{"compound": "In3Ga5P2As6", "space_group": "R3m", "system": "-0.8% biaxial strain in the (0001) plane", "method": "DFT (r2SCAN)", "V/N [Å³ per atom]": 23.9}
{"compound": "CsKS", "space_group": "P42/mmc", "method": "hybrid DFT (HSE06)", "V/N [Å³ per atom]": 40.5}
{"compound": "BaInN", "space_group": "P4/nmm", "method": "DFT (r2SCAN)", "V/N [Å³ per atom]": 24.0}
{"compound": "ScNi5", "space_group": "F-43m", "method": "r²SCAN-L", "V/N [Å³ per atom]": 12.3, "expt.": "ScNi5 (P6/mmm): volume = 12.34 Å³/atom (diffraction)"}
{"compound": "AgIn2AsS2", "space_group": "I-4m2", "method": "PBEsol+D3(BJ)", "V/N [Å³ per atom]": 24.5}
{"compound": "tetragonal ordered Mg0.5Zn0.5O", "space_group": "I41/amd", "method": "HSEsol", "V/N [Å³ per atom]": 9.3}
{"compound": "trigonal Ca2Au2PSb", "space_group": "P3m1", "system": "at a pressure of 4 GPa", "method": "DFT (r2SCAN)", "V/N [Å³ per atom]": 21.8}
{"compound": "rock-salt InSb", "space_group": "Fm-3m", "method": "DFT (r2SCAN)", "V/N [Å³ per atom]": 28.2, "expt.": "InSb (F-43m): volume = 34.12 Å³/atom (diffraction)"}